In the lab, unstrained SiC (2H, P63mc) shows a band gap of 3.3 eV. When 2H-SiC in #186 (+1% biaxial strain in the (0001) plane) is calculated with PBE+D3(BJ), the calculated VBM–CBM gap is 2.42 eV.
We ran DFT-PBEsol on NbMo2GeSi5 in Cm and found that its near-Fermi-level density of states (DOS, window half-width ≈ 0.2 eV) is 0.312 states/eV per atom.
When ordered Sc0.5Ga0.5N in #227 is calculated with DFT-PBEsol, the atomic volume is 10.3 Å³ per atom.
When sulvanite Cu3NbSe4 is calculated with PBE+D3(BJ)-ATM, the atomic volume is 21.9 Å³ per atom.
We ran DFT-PBEsol on InAlO3 in R32 (-1% biaxial strain in the (10-10) plane) and found that its E(ε) − E(0) is 2.491 meV atom⁻¹ and its direction-averaged in-plane stress σip (positive for tension) is -3.401 GPa.
We ran DFT-PBE on BeMg3O4 in Cm (remark: doubtful) and found that its harmonic mean of the directional hole effective masses is 1.191 m0.
We ran PET-OMAD-S (machine-learned potential) on Mo3Sb7 in Im-3m (+1.5% uniaxial strain along [111]) and found that its atomic volume is 21.6 Å³ per atom.
When ordered TiSi0.875Ge0.125 in #10 is calculated with TPSS (remark: doubtful: it includes the strain energy of another functional's geometry), the formation energy from the elements is -0.59 eV/atom.
When NbWCo6 in #187 (-2.4% biaxial strain in the (0001) plane) is calculated with DFT-PBEsol, the near-Fermi-level density of states (DOS, window half-width ≈ 0.2 eV) is 0.946 states/eV per atom, the E(ε) − E(0) is 26.20 meV atom⁻¹ and the direction-averaged in-plane stress σip (positive for tension) is -15.88 GPa.
We ran PET-OMat-S (machine-learned potential) on GaInAsSb in #160 and found that its atomic volume is 29.8 Å³ per atom.
In the lab, Al2O3 (α (sapphire), R-3c) shows a band gap of 8.8 eV. We ran GW (G0W0@PBEsol) on Al2O3 in #148 and found that its calculated VBM–CBM gap is 8.48 eV.
When Ga3Al3P5As in Pmm2 is calculated with HSE06@PBE, the calculated minimum vertical band gap is 2.225 eV.
We ran DFT-r2SCAN on Li3Al2 in #166 (+2.4% biaxial strain in the (11-20) plane) and found that its near-Fermi-level density of states (DOS, window half-width ≈ 0.2 eV) is 0.185 states/eV per atom, its E(ε) − E(0) is 5.018 meV atom⁻¹ and its direction-averaged in-plane stress σip (positive for tension) is 2.285 GPa.
When WCu in P4/nmm is calculated with DFT-PBE, the atomic volume is 14.4 Å³ per atom.
When MoPAs in #36 is calculated with PET-OMAD-S (machine-learned potential), the G_Hill is 96.28 GPa, the modulus of elasticity (Hill average) is 241.8 GPa, the Hill-averaged Poisson ratio is 0.256, the polycrystalline longitudinal sound velocity is 6.370 km/s, the transverse wave speed cT in a polycrystalline solid is 3.650 km/s and the Debye temperature from elastic constants is 484.6 K.
Measurements on InGaO3 (P63/mmc) find a volume of 11.42 Å³/atom (diffraction). We ran DFT-PBEsol on monoclinic InGaO3 in C2/m and found that its atomic volume is 12.4 Å³ per atom.
We ran DFT-PBE on MnCoSe in #216 and found that its total magnetic moment per atom is 1.33 μ_B/atom.
When SrC2-II (-1% uniaxial strain along [001]) is calculated with optB88-vdW, the electron effective mass is 0.49 m0.
When FeNiB in #69 is calculated with PW91, the total magnetic moment per atom is 0.62 μ_B/atom.
We ran DFT-PBE on In5GaSbPAs4 in #6 and found that its atomic volume is 29.2 Å³ per atom.
When LaNiGa2 in #65 (at 3 GPa) is calculated with DFT-PBEsol, the longest La–neighbour distance in the first coordination sphere is 3.310 Å and the volume change is -2.981 %.
We ran DFT-PBE on a 2D sheet of GeSSe (on the lattice of SnSSe) and found that its mean nearest-neighbour (NN) spacing is 2.577 Å, its height difference Δz between the highest and lowest atoms is 2.778 Å and its mean distance between the germanium site and the 6 closest atoms is 2.590 Å.
We ran DFT-PBEsol on ordered MgSe0.75Te0.25 in #156 (+1.6% uniaxial strain along [1-100]) and found that its static dielectric constant is 7.7.
When TaMn3B4O12 in R32 is calculated with DFT-r2SCAN, the highest spin magnetic moment among all atomic sites is 4.300 μ_B.
When ZrWSi4 in #22 is calculated with DFT-PBEsol, the atomic volume is 14.7 Å³ per atom.
We ran optB88-vdW on L10 NiCu in P4/mmm (-0.5% uniaxial strain along [110]) and found that its atomic volume is 11.3 Å³ per atom.
Measurements on SrCoO3 (cubic perovskite, Pm-3m) find an ordered moment of 2.5 μB (single crystal, for Co, high-pressure synthesis). We ran DFT-PBEsol on cubic perovskite SrCoO3 in #221 (+1% biaxial strain in the (001) plane) and found that its near-Fermi-level density of states (DOS, window half-width ≈ 0.2 eV) is 0.671 states/eV per atom, its spin polarization around the Fermi energy is -74.58 %, its highest spin magnetic moment among all atomic sites is 1.779 μ_B, its E(ε) − E(0) is 1.597 meV atom⁻¹ and its direction-averaged in-plane stress σip (positive for tension) is 2.431 GPa.
When HfGeSi2O8 in #12 is calculated with DFT-PBEsol, the electron effective mass is 0.40 m0.
As measured, unstrained TiO2 (I41/amd) has a volume of 11.17 Å³/atom (diffraction). We ran PET-MAD-S 1.6+D3(BJ) (machine-learned potential) on anatase TiO2 (+1% biaxial strain in the (001) plane) and found that its atomic volume is 11.3 Å³ per atom.
When Sn5SSe2Te2 in #44 is calculated with DFT-PBEsol, the atomic volume is 27.7 Å³ per atom.
When VSiO4 in #109 is calculated with MACE-MPA-0 (machine-learned potential) (remark: without LO-TO splitting), the top zone-centre optical mode is 788 cm⁻¹.
When NaKHgTe2 in #115 is calculated with PET-OMAD-S (machine-learned potential), the atomic volume is 36.3 Å³ per atom.